First-principles data

We ran PBE on neutral antisite Ti on the Hf sublattice in ordered Hf0.5Ti0.5Si2 (space group P2/c, no. 13) (periodic cell with 24 atoms) and found that its mean outward relaxation of the nearest neighbours around the defect is -0.031 Å and its largest host-atom relaxation distance is 0.063 Å.
When ordered AlP0.75As0.25 (010) (space group Cm, no. 8) (d_slab = 5.9 Å) is calculated with PBEsol, the E_vac − E_VBM is 5.53 eV.
When Li2NbOsO6 (space group R-3, no. 148) is calculated with PBEsol (remark: doubtful: the cell and its end members may not have kept one structure), the alloy formation enthalpy from the R-3c parent compounds LiOsO3 and LiNbO3 is 36.77 meV per atom.
We ran r2SCAN on Fe2PdNi (space group P4/mmm) and found that its DOS near E_F (about ±0.4 eV) is 0.588 states/eV per atom, its electron spin polarization in an energy window around E_F is -55.64 % and its largest local magnetic moment (spin contribution) is 3.018 Bohr magnetons.
When RuMnO4 (space group Cmmm, no. 65) is calculated with PBEsol (remark: doubtful), the cell parameter a is 6.280 Å, the unit cell dimension b is 6.371 Å and the lattice parameter c is 2.913 Å.
We ran PBEsol on Co2Ni2Cu (001) (space group Immm, no. 71) (d_slab = 18.6 Å) and found that its surface energy per unit area is 2.91 J/m^2.
We ran PBE on PtAg3 (111) (space group Pm-3m, no. 221) (d_slab = 9.3 Å) and found that its DOS near E_F (about ±0.2 eV) is 0.274 states/eV per atom.
We ran PBEsol on MoSi3C4 (space group P3m1) (remark: without LO-TO splitting) and found that its maximum zone-center phonon frequency (no LO-TO splitting) is 830 cm^-1.
When Nb replacing Zr (site 2 of 2) in ordered Hf0.5Zr0.5H2 (space group Imma, no. 74) (1 of 4 replaced) is calculated with MACE-MPA-0 (machine-learned potential) (remark: doubtful: it relaxed to a cell whose proportions differ from the given one's by over 8%), the energy of substitution is 1.11 eV.
When Hg replacing Ga (next to 1 P and 3 Sb) in ordered GaP0.5Sb0.5 (space group R3m, no. 160) (1 of 16 replaced) is calculated with PBEsol, the cell parameter a is 4.081 Å, the lattice parameter c is 40.60 Å, the average bond length at the dopant site (4 nearest neighbors) is 2.646 Å and the ΔV/V (per-atom volumes) is 0.770 %.
We ran PBE+D3(BJ) on a two-dimensional crystal of PdTa2S4Se2 (space group C2/m, no. 12) (1 monolayer) and found that its E_f is -0.75 eV atom⁻¹.
When the (111) surface of cubic Ag2O (space group Pn-3m) (8.1 Å film) is calculated with PBE+D3(BJ) (remark: doubtful: it includes the strain energy of another functional's geometry), the surface energy per unit area is 0.74 J/m^2.
We ran MACE-MPA-0 (machine-learned potential) on the (100) surface of Li2HfO3 (space group C2/m) (18.7 Å film) and found that its surface energy per unit area is 0.56 J/m^2.
Experimentally, Te (P3121) has a work function of 4.95 eV. When trigonal tellurium (10-11) (d_slab = 5.3 Å) is calculated with PBEsol, the E_vac − E_F is 5.06 eV.
We ran r2SCAN+rVV10 on neutral antisite Se on the Te sublattice (site 3 of 7) in ordered WSe0.25Te1.75 (space group Cm, no. 8) (periodic cell with 24 atoms) and found that its calculated largest energy gap near the Fermi level is 0.861 eV and its calculated HOMO-LUMO gap is 0.861 eV.
When GeSi5 (space group Imm2, no. 44) is calculated with PBE, the calculated band gap is 0.59 eV.
When the (11-20) surface of CoNi2Si6 (space group P-3m1) (3.8 Å film) is calculated with PBE, the mean nearest-neighbour distance is 2.307 Å, the z_max − z_min of the slab's atomic positions is 2.102 Å and the minimum interatomic distance is 2.287 Å.
We ran PBE+D4 on a (11-20) film of KCaCO3F (about 8 Å thick) and found that its calculated band gap is 3.92 eV.
When Br replacing Se in hafnium diselenide (space group P-3m1, no. 164) (biaxial ε_∥ = -0.75% on (0001), 5.56% Br) is calculated with PBE+D3(BJ), the cell parameter a is 3.687 Å, the lattice parameter c is 6.128 Å, the average bond length at the dopant site (3 nearest neighbors) is 2.789 Å and the ΔV/V (per-atom volumes) is 0.527 %.
We ran LDA on Ni3Sn (0001) (space group P63/mmc, no. 194) (d_slab = 6.3 Å) and found that its surface energy per unit area is 1.81 J/m^2.
When ordered Cd0.8Hg0.2Te (space group Imm2, no. 44) is calculated with PBEsol (remark: doubtful: the gap is so narrow that the bands may be inverted), the hole conductivity effective mass (directional harmonic mean) is 0.076 m_e.
We ran LDA on Ni replacing Cu in YPtCu4 (space group F-43m, no. 216) (1 of 16 replaced) and found that its cell parameter a is 6.878 Å, its average bond length at the dopant site (6 nearest neighbors) is 2.424 Å and its ΔV/V (per-atom volumes) is -0.335 %.
We ran PBEsol on the (010) surface of CaZrS3 (space group Pnma) (5.5 Å film) and found that its mean nearest-neighbour distance is 2.453 Å, its z_max − z_min of the slab's atomic positions is 5.688 Å and its minimum interatomic distance is 2.304 Å.
We ran HSE06@PBE on a sheet of Bi2Sb2Se3Te3 (space group Cm) (1 layer) and found that its calculated band gap is 1.18 eV.
Experimentally, GaTe (C2/m) has a volume of 29.94 Å³/atom (diffraction). When hexagonal GaTe (space group P63/mmc) is calculated with LDA, the volume is 29.3 Å³/atom.
We ran HSE06 on ordered AlP0.5Sb0.5 (11-20) (space group R3m, no. 160) (d_slab = 10.3 Å) and found that its electron affinity is 4.41 eV.
We ran PBEsol on the (100) surface of Ag2NiSn (space group P4/nmm) (4.2 Å film) and found that its E_vac − E_F is 4.37 eV.
When ordered Ga0.5Al0.5N (11-20) (space group P3m1, no. 156) (d_slab = 4.7 Å) is calculated with HSE06@PBE, the calculated lowest direct band-gap energy E_dir is 2.849 eV.
We ran PET-OMat-S (machine-learned potential) on Ge replacing Al in a sheet of aluminum nitride (1 of 16 replaced) and found that its energy of substitution is 2.28 eV.
When Nb replacing Ti (site 5 of 6) in Ti3N2O3 (space group Cm, no. 8) (x_Nb = 16.7%) is calculated with r2SCAN (remark: doubtful: the moment doesn't fit the electron count, so bands are partly filled on this k-mesh), the calculated largest energy gap near the Fermi level is 1.889 eV and the calculated HOMO-LUMO gap is 0.000 eV.
Measurements on undoped MgSiN2 (wurtzite-type superstructure, orthorhombic, Pna21) find a band gap of 5.6 eV (powder, X-ray absorption and emission spectroscopy). When C substituting for N (site 1 of 2) in orthorhombic MgSiN2 (space group Pna21) (1 in 16) is calculated with LDA, the calculated largest energy gap near the Fermi level is 3.424 eV and the calculated HOMO-LUMO gap is 0.178 eV.
We ran LDA on anti-CdI2-type tantalum hemicarbide (10-10) (d_slab = 13.4 Å) and found that its DOS near E_F (about ±0.2 eV) is 0.617 states/eV per atom.